Calculated properties

Task: estimate the PBEsol result for BaSnTi2O6 in Amm2.
Answer: volume 13 Å³ per atom

Q: What does LDA give for cubic ordered GaP0.5Sb0.5 in F-43m (remark: doubtful: it includes the strain energy of another functional's geometry)?
A: The formation energy is -0.2 eV per atom.

Task: estimate the WC result for WMo in Ama2.
Answer: density of states within about 0.2 eV of the Fermi level 0.501 states/eV per atom

Q: What does PBEsol give for BiVSe4 in P21/m (started as P21/m)?
A: The volume is 28 Å³ per atom.

Q: What does MACE-MPA-0+D3(BJ) (machine-learned potential) give for CuAgCl2 in P4/mmm?
A: The lowest optical phonon at the zone centre (negative if imaginary) is -42.41 cm⁻¹.

Q: What does PET-OMat-S (machine-learned potential) give for ScGaAl2N4 in Cm?
A: The volume is 12 Å³ per atom.

Task: estimate the PBE result for Hg6ZnSeTe6 in R3m (+2% biaxial strain in the (0001) plane).
Answer: volume 36 Å³ per atom

Task: estimate the PBE result for trigonal Zn3S2Se in P3m1.
Answer: bulk modulus 65 GPa

Task: estimate the PBE result for hexagonal Y2SSe2 in P-6m2.
Answer: volume 30 Å³ per atom

Task: estimate the r2SCAN+rVV10 result for monoclinic CoPtNi2Si4 in Pm.
Answer: calculated band gap 0.0 eV

Q: What does PBE give for cubic BaZrO3?
A: The lowest optical phonon at the zone centre (negative if imaginary) is 92.74 cm⁻¹, the mean electronic relative permittivity is 4.850, the long-wavelength refractive index (mean over directions) is 2.202 and the birefringence (extraordinary less ordinary index) is 0.000.
Experiment gives it an electronic permittivity of 4.

Q: What does PBE give for YNb in R-3m?
A: The density is 6.457 g/cm³, the mean distance to the nearest neighbour is 3.206 Å, the lattice constant a is 3.206 Å, the lattice constant c is 15.76 Å and the shortest distance from Nb to another atom is 3.206 Å.

Q: What does PBEsol give for Sc3Al2N5 in R-3m (+1.2% biaxial strain in the (0001) plane)?
A: The volume is 10 Å³ per atom.

Q: What does PET-OMat-S (machine-learned potential) give for orthorhombic AlNbO2Se2 in Cmmm (remark: without LO-TO splitting)?
A: The highest zone-center phonon frequency is 581 cm⁻¹.

Task: estimate the MS2 result for cubic TiGeO4 in F-43m (remark: doubtful).
Answer: mean electron effective mass 2.03 electron masses

Task: estimate the PBE+D3 result for GeSiO4 in Cmmm.
Answer: calculated band gap 3.1 eV

Task: estimate the PBEsol result for monoclinic PtPdNi2Si4 in Pm.
Answer: shortest distance from Si to its first shell of neighbours 2.296 Å and longest distance from Si to its first shell of neighbours 2.734 Å

Q: What does r²SCAN give for orthorhombic Ag2TlVF7 in Imma?
A: The net magnetic moment is 0.1 μB per atom.

Q: What does PBE give for tetragonal ordered Mg0.5Zn0.5O in P4/nmm?
A: The density is 5.098 g/cm³, the mean distance to the nearest neighbour is 2.127 Å, the lattice constant a is 3.038 Å, the lattice constant c is 8.588 Å and the mean distance from the Zn site to its 4 nearest neighbours is 2.148 Å.

Task: estimate the PBE result for Ba3Fe2O5Se in P4/mmm (on the lattice of Ba3Fe2O5Te).
Answer: density of states within about 0.4 eV of the Fermi level 0.386 states/eV per atom, spin polarisation near the Fermi level -38.70 % and largest spin moment on one atom 3.193 μB

Q: What does PBE+D3 give for monoclinic Mg3Cd4SeTe6 in Cm?
A: The formation energy is -0.6 eV per atom.

Q: What does r²SCAN give for cubic ordered Zn2Sn0.5Si0.5O4 in F-43m (+3.6% shear strain between [110] and [001])?
A: The calculated band gap is 2.0 eV.

Q: What does PBE give for tetragonal InPS4 in I-4 (+2% uniaxial strain along [100])?
A: The calculated smallest direct gap is 2.432 eV.
In experiments on unstrained InPS4 (I-4), the band gap is 3.44 eV.

Q: What does PBEsol give for cubic CrIr3 in Pm-3m?
A: The lowest optical phonon at the zone centre (negative if imaginary) is 125.7 cm⁻¹.